DFT results

WSn2S6 [R-3] / rVV10 / bulk modulus: 39 GPa
Sc3CoZn2 [P4/mmm] / PET-OMat-S (machine-learned potential) / bulk modulus: 82 GPa
ScRh4In3 [R-3m] / GGA-PBEsol / bulk modulus: 172 GPa
Pd4NiAuIn6 [I4/mmm] / GGA-PBEsol / bulk modulus: 127 GPa
CuAu-ordered InGaSb2 [P-4m2] / LDA / bulk modulus: 50 GPa
B2 TiCo [Pm-3m] / EAM (force field) / bulk modulus: 129 GPa; vs measured: bulk modulus = 154 GPa
Cd2CoSn [P63/mmc] / SevenNet-l3i5 (machine-learned potential) / bulk modulus: 77 GPa
Sr2Ca2PBiO [I4mm] / SevenNet-0+D3(BJ) (machine-learned potential) / bulk modulus: 49 GPa